Simulation summary

Pb4S3Se [Pmmn, no. 59]; hybrid DFT (HSE06); calculated minimum direct energy gap: 0.846 eV
cadmium metastannate (CdSnO3) [P21/m, no. 11]; DFT (PBEsol); ΔHf: -1.41 eV per atom
Ti2Hf3C2N3 [Imm2, no. 44]; DFT (LDA); calculated bandgap: 0.00 eV
WNbCN [Cm, no. 8], O_i^0, 24-atom cell, μi = μi(pure element); rMS-RPBEl (remark: doubtful: it includes the strain energy of another functional's geometry); defect formation enthalpy ΔHf: 3.91 eV
Al8PAs3Sb4 [R3m]; B3PW91; calculated largest gap near EF: 1.523 eV; calculated energy separation between the highest filled and lowest empty states: 1.523 eV
1T-stannic selenide [P-3m1, no. 164], Mg_Sn, substitution level 1/9; DFT (LDA); calculated largest gap near EF: 0.221 eV; calculated energy separation between the highest filled and lowest empty states: 0.000 eV [experiment: undoped SnSe2 (P-3m1): band gap 1.2 eV (300 K, optical absorption)]
scandium zirconium nitride ScZr4N5 [I4/m, no. 87], (110) facet, d_slab = 20.3 Å; r2SCAN+SOC (remark: doubtful: it includes the strain energy of another functional's geometry); specific surface energy: 2.34 J/m2
Y-Pt-Al compound YPt2Al [R-3m, no. 166], (11-20) facet, d_slab = 6.5 Å; hybrid DFT (HSE06) (remark: doubtful: it includes the strain energy of another functional's geometry); specific surface energy: 1.48 J/m2
barium silver bismuth selenide BaAgBiSe3 [P21/m, no. 11], (010) facet, d_slab = 8.5 Å; WC; ionization energy: 4.76 eV
ruthenium monoboride (RuB) [P63/mmc, no. 194], (10-10) facet, d_slab = 12.3 Å; WC; average DOS within approximately ±0.2 eV of the Fermi level: 0.432 states/eV per atom
magnesium carbodiimide (MgCN2) [R-3m, no. 166], Se_Mg, x_Se = 25%; hybrid DFT (HSE06); calculated largest gap near EF: 2.352 eV; calculated energy separation between the highest filled and lowest empty states: 2.352 eV
In2Sb2Se3Te3 [C2/m, no. 12], atomically thin sheet, 2-layer-thick film; HSE12; calculated bandgap: 1.08 eV
Ba3SrIr4 [Pm]; optB88-vdW (remark: doubtful: it includes the strain energy of another functional's geometry); ΔHf: -0.27 eV per atom
cesium thallium oxide CsTlO2 [C2/m, no. 12]; hybrid DFT (HSE06); volume per atom: 18.1 Å^3/atom
Ba-Pt-Pd-Ga compound Ba2PtPd3Ga4 [C222, no. 21], Ag_Pd (5-fold site), substitution level 1/9; DFT (PBEsol); energy of substitution: 0.93 eV
BaSi2 [P4332]; DFT (LDA); calculated energy separation between the highest filled and lowest empty states: 0.000 eV
Ag-Cu compound AgCu9 [Cmmm, no. 65], (100) facet, d_slab = 3.6 Å; hybrid DFT (HSE06) (remark: doubtful: the k-mesh, or the interpolation on it, may be too coarse); average DOS within approximately ±0.2 eV of the Fermi level: 0.329 states/eV per atom
In2Al3Ga3P6Sb2 [Cm]; vdW-DF2 (remark: doubtful: it includes the strain energy of another functional's geometry); E_mix (ref. InGa3P3Sb and InAl3P3Sb, both P3m1): 0.353 meV/atom
Al7P6As [Imm2, no. 44], Sn_Al (site 1 of 4), substitution level 1/14; DFT (r2SCAN); length of lattice vector a: 3.946 angstrom; b lattice parameter: 27.36 angstrom; unit-cell parameter c: 5.504 angstrom; mean dopant-site bond length (CN = 4): 2.583 angstrom; atomic volume change ΔΩ/Ω0: 1.678 %
La-Y-Al compound LaY4Al2 [R-3m, no. 166], (10-11) facet, d_slab = 13.5 Å; hybrid DFT (HSE06); work function Φ: 3.05 eV
Ni6InSb [P-6m2], neutral In-on-Ni antisite (site 2 of 2), 24-atom cell, from the pure elements; PET-OMat-S (machine-learned potential); defect formation enthalpy ΔHf: 1.13 eV
InGa3BP5 [R3m]; r2SCAN+SOC; calculated bandgap: 0.34 eV
Bi5SbSe3Te6 [Cm, no. 8]; r2SCAN+D3(BJ); harmonic mean of the directional hole effective masses: 0.246 m_e
ZnCd3S3Se [Amm2, no. 38], S_Se^0, periodic cell with 32 atoms; hybrid DFT (HSE06); calculated largest gap near EF: 1.905 eV; calculated energy separation between the highest filled and lowest empty states: 1.905 eV